1. AsCu2PSi [No. 99]: PBE (remark: doubtful) density of states within about 0.2 eV of the Fermi level 0.317 states/eV per atom
2. Hg5S3Se2 [No. 160]: PET-MAD-S 1.6 (machine-learned potential) bulk modulus 50 GPa
3. ZrSSe [P3m1]: LDA bulk modulus 41 GPa
4. Hg4S2SeTe [No. 115], biaxially strained by +3.6% in the (110) plane: Stillinger-Weber (force field) volume 28.5 Å³ per atom
5. GaAlO3 [R3c]: LDA (VWN) calculated band gap 3.87 eV; vs expt.: GaAlO3 (alloy, R-3c): band gap 6.45 eV (film, XPS energy-loss onset)
6. Bi2CdS4 [I-42d], at 8 GPa: LDA volume 19.6 Å³ per atom
7. C2GePb3 [No. 8]: rSCAN volume 22.6 Å³ per atom
8. NbSe8TaW2 [No. 25]: r2SCAN+D3(BJ) volume 21.3 Å³ per atom
9. F12GaNbRb4 [No. 164]: PBEsol elastic constant C33 12.92 GPa, elastic constant C44 1.62 GPa
10. GaAlN2 [P3m1], -2.25% uniaxial strain along [0001]: PBE calculated smallest direct gap 2.814 eV
11. AlGaInN3 [No. 156]: LDA calculated smallest direct gap 0.945 eV
12. Cd2Li2NP [No. 160]: SevenNet-0 (machine-learned potential) shear modulus (Hill average) 11.18 GPa, Young's modulus (Hill average) 31.67 GPa, elastic constant C11 76.04 GPa, elastic constant C12 66.72 GPa, elastic constant C13 45.48 GPa, elastic constant C33 104.0 GPa
13. CuCoAl [Pmmm], on the lattice of CuRhAl: PBEsol bulk modulus 69 GPa
14. Al4MnSn [No. 20]: PBE largest spin moment on one atom 3.010 μB
15. As2Ni2Sr [No. 129], constrained to the SrPt2As2 lattice: optB88-vdW calculated band gap 0.00 eV; vs expt.: unstrained As2Ni2Sr (I4/mmm): band gap 0 eV (a metal, no gap)
16. AlNPSb [No. 156]: PBEsol formation energy -0.06 eV per atom
17. O2Ti [No. 137], at 8 gigapascals: GFN1-xTB (tight binding) (remark: doubtful: it relaxed to a cell whose proportions differ from the given one's by over 8%) lowest optical phonon at the zone centre (negative if imaginary) 140.6 cm⁻¹
18. NbO5Ta [No. 107]: rSCAN calculated smallest direct gap 1.725 eV
19. GeSb2Se2Te2, two-dimensional crystal: r2SCAN+rVV10 (remark: doubtful) ionization energy 6.07 eV
20. cubic HfO2: PW91 (remark: doubtful: it includes the strain energy of another functional's geometry) energy relative to the P21/c structure 83.54 meV/atom
21. Al2C4Mo3Ti3 [No. 156]: PBE formation energy -0.50 eV per atom
22. CuSb2Si [No. 123], at 2 gigapascals: rSCAN volume 19.6 Å³ per atom
23. AlLuN4Sc2 [No. 119]: PET-MAD-S 1.6 (machine-learned potential) volume 11.1 Å³ per atom
24. HfPtS4 [No. 10], -1% uniaxial strain parallel to [100]: PBE+D3(BJ) (remark: without LO-TO splitting) highest zone-center phonon 348 cm⁻¹